First-principles data

In the lab, AlAs (F-43m) shows a volume of 22.67 Å³/atom (diffraction). SCAN gives rock-salt aluminum arsenide an atomic volume of 18.1 A^3/atom.